Calculations on BGaSbTi6 (P-6) (under 4 GPa pressure) with DFT (PBE) yield a change in cell volume of -2.909 %.
Calculations on ordered Mg0.5Zn0.5O (Cm) (under 12 GPa pressure) with PBE+D3(BJ) yield a theoretical smallest direct gap of 2.188 eV. In the lab, Mg0.5Zn0.5O (alloy, P63mc) shows a band gap of 4.5 eV (film).
With DFT (PBEsol), we obtain for Cu2HIO (Pnma) (under 8 GPa pressure) a theoretical electronic band gap of 0.69 eV.
Calculations on NiPt (R-3m) (under uniaxial strain of -1.2% in the [0001] direction) with DFT (PBEsol) yield a net magnetization of 0.50 μ_B/atom. In experiments on unstrained NiPt (disordered, Fm-3m), the saturation moment per atom is 0.25 μB (disordered, vibrating sample magnetometer).
With DFT (PBE), we obtain for AsFeNa (P4/nmm) (remark: doubtful; without LO-TO splitting) a top zone-centre optical mode of 297 cm⁻¹. When it is measured, the highest zone-centre phonon is 281 cm⁻¹ (single crystal, polarised Raman scattering).
With PET-OMat-S (machine-learned potential), we obtain for InN3ScY (C2/m) an average volume per atom of 13.2 Å³/atom.
With HSE06@PBE, we obtain for ordered W0.75Mo0.25O3 (I4mm) a theoretical smallest direct gap of 2.024 eV.
Calculations on a two-dimensional crystal of IPW (ε_biax = +3% in plane) with DFT (r2SCAN) yield an elastic strain energy of 16.57 meV atom⁻¹ and an avg. in-plane σ2D (tension > 0) of 2.692 N/m.